When Nb2AlC MAX phase (P63/mmc) is calculated with GGA-PBEsol, the isotropic shear modulus is 122 GPa, the aggregate Young's modulus is 300 GPa, the Poisson coefficient ν in the isotropic approximation is 0.229, the second-order elastic constant C11 is 332 GPa, the second-order elastic constant C12 is 96.9 GPa and the second-order elastic constant C13 is 124 GPa. When it is measured, the shear modulus is 117 GPa, the Young's modulus is 286 GPa (polycrystal, ultrasonic speeds of sound) and the Poisson's ratio is 0.21 (polycrystal, ultrasonic speeds of sound).

We ran vdW-DF3-opt2 on ZrMo2 Laves phase and found that its isotropic shear modulus is 57.9 GPa, its aggregate Young's modulus is 158 GPa, its Poisson coefficient ν in the isotropic approximation is 0.367, its second-order elastic constant C11 is 264 GPa, its second-order elastic constant C12 is 166 GPa and its second-order elastic constant C13 is 166 GPa. In experiments on it, the shear modulus is 66.1 GPa (longitudinal and transverse sound velocities).